Computed values

## tetragonal Ra2MgF6 [I4/mmm], neutral fluorine monovacancy (2-fold site), 45 atoms per supercell
DFT-HSE06 results
calculated widest gap near the Fermi level: 5.580 eV
calculated gap between filled and empty levels: 1.802 eV
net spin moment of the cell: 1 μB
largest spin moment on one atom: 0.027 μB

## monoclinic SnSb4Se7 [P21/m], tin-site aluminum, 1 out of 4
DFT-HSE06 results
calculated widest gap near the Fermi level: 0.975 eV
calculated gap between filled and empty levels: 0.000 eV

## monoclinic CsCuCdSe2 [C2/m], neutral cadmium monovacancy, 30 atoms per supercell
DFT-HSE06 results
calculated widest gap near the Fermi level: 1.875 eV
calculated gap between filled and empty levels: 1.875 eV

## scheelite-type yttrium vanadate, vanadium-site iridium, 25% Ir substitution
DFT-r2SCAN results
calculated widest gap near the Fermi level: 0.650 eV
calculated gap between filled and empty levels: 0.650 eV
expt.: undoped YVO4 (zircon, I41/amd): band gap = 3.8 eV (single crystal, optical absorption and reflectance)

## Sr2SiO4 [Fddd], Sn substituting for Si, 1 in 6
TPSSh results
calculated widest gap near the Fermi level: 4.532 eV
calculated gap between filled and empty levels: 4.532 eV

## sillimanite (Al2SiO5), aluminum-site antimony (4-fold site), 1 out of 8
DFT-HSE06 results
calculated widest gap near the Fermi level: 4.044 eV
calculated gap between filled and empty levels: 4.044 eV
expt.: undoped Al2SiO5 (Pnma): band gap = 9.1 eV (single crystal, XPS valence edge plus core-level electron energy loss onset)

## tetragonal perovskite strontium hafnium oxide, hafnium-site gold, 1 out of 8
DFT-HSE06 results
remark: doubtful: the run may have ended in a false, metastable or unconverged electronic or spin state
calculated widest gap near the Fermi level: 2.172 eV
calculated gap between filled and empty levels: 0.000 eV
net spin moment of the cell: 0.500 μB
largest spin moment on one atom: 0.223 μB
expt.: undoped SrHfO3 (cubic perovskite, Pm-3m): band gap = 6.1 eV

## stibnite diantimony trisulfide
evGW@r²SCAN results
calculated widest gap near the Fermi level: 1.728 eV
calculated gap between filled and empty levels: 1.728 eV
expt.: band gap = 1.7 eV (antimonite)

## tetragonal GaAl5As6 [P-4m2], neutral antisite arsenic on the aluminum sublattice (site 1 of 3), 48 atoms per supercell
DSH results
calculated widest gap near the Fermi level: 0.418 eV
calculated gap between filled and empty levels: 0.323 eV

## orthorhombic InGa2Al3As6 [Pmm2]
DFT-HSE06 results
calculated widest gap near the Fermi level: 1.612 eV
calculated gap between filled and empty levels: 1.612 eV

## monoclinic YScIn2N4 [P2/m], neutral indium monovacancy (site 1 of 2), 32 atoms per supercell
r²SCAN+D3(BJ) results
calculated widest gap near the Fermi level: 1.671 eV
calculated gap between filled and empty levels: 0.000 eV

## trigonal RuAgF6 [P-31c]
DFT-HSE06 results
calculated widest gap near the Fermi level: 1.916 eV
calculated gap between filled and empty levels: 1.916 eV
largest spin moment on one atom: 1.898 μB